Within GGA-PBEsol, Tl substituting for In (site 1 of 4) in In4GaAlSb6 (C2) (1 in 12) is found to have a substitution energy of 0.27 eV.
AuMgBa₂ (No. 123) was studied in r2SCAN+SOC (remark: doubtful), where its Fermi velocity averaged over the Fermi surface equals 3.696 10⁵ m/s.
Niobium on the vanadium site in Ni₉VSc₂ (No. 123) (1 in 4) was studied in r²SCAN, where its average DOS within approximately ±0.4 eV of the Fermi level equals 0.672 states/eV per atom.
Within HSE, a neutral tin vacancy (next to 4 S and 2 Se) in a sheet of SnSSe (24-atom cell, from the pure elements) is found to have a formation energy E_f of 4.26 eV.
A neutral tantalum vacancy (next to 4 Mo, 4 Ta and 6 W) in MoW₂Ta₃ (No. 6) (36-atom cell, from the pure elements) was studied in r²SCAN, where its formation energy E_f equals 3.86 eV.
Within r²SCAN, MnFe (P-6m2) is found to have an a-axis lattice constant of 2.447 Å and a c of 3.897 Å.
Within optB86b-vdW, a (11-20) film of ZnAlPS (about 13 Å thick (on the ordered crystal's own axes)) is found to have an electron affinity χ of 4.17 eV.
Palladium on the cobalt site (site 2 of 2) in Pt₂Co₄MoTa (No. 38) (1 in 16) was studied in GGA-PBEsol, where its average DOS within approximately ±0.4 eV of the Fermi level equals 0.870 states/eV per atom, its electron spin polarization in an energy window around E_F equals -7.55 %, its total spin moment per cell equals 4.189 μB and its largest local magnetic moment (spin contribution) equals 0.432 μB.
Within LDA, neutral interstitial fluorine in Pb₃Sr₅F (No. 69) (36-atom cell, from the pure elements) (remark: doubtful: it includes the strain energy of another functional's geometry) is found to have a formation energy E_f of -5.26 eV.
Within MACE-MPA-0 (machine-learned potential), a neutral copper vacancy (site 3 of 3) in Cu₇Co (No. 139) (32-atom cell, Cu-rich) is found to have a formation energy E_f of 1.17 eV.
Within HSE, a neutral iridium-on-silver antisite defect in AgIrRu₆ (No. 123) (32-atom cell) is found to have an average DOS within approximately ±0.4 eV of the Fermi level of 0.844 states/eV per atom.
Experimentally, CeS2 (Pnma) has a volume of 22.42 Å³/atom (diffraction). Within SevenNet-0 (machine-learned potential), CeS₂ (No. 225) is found to have a volume of 23.6 Å³ per atom.
Within optB86b-vdW, Ni₃RhSe₈ (No. 164) is found to have a calculated bandgap of 0.00 eV.
Sn₄RhLa₂ (010) (No. 38) (6.9 Å film) was studied in HSE, where its calculated bandgap equals 0.00 eV.
Within HISS, Ta₃Ba₄LiO₁₂ (No. 229) is found to have a calculated largest energy gap near the Fermi level of 5.260 eV and a calculated electronic gap between occupied and empty levels of 5.260 eV.
A neutral sulfur-on-gallium antisite defect (next to 1 In and 3 S) in ordered In₀.₇₅Ga₀.₂₅Se₀.₈₇₅S₀.₁₂₅ (No. 156) (48-atom cell, from the pure elements) was studied in mBEEF (remark: doubtful: it includes the strain energy of another functional's geometry), where its formation energy E_f equals 1.91 eV.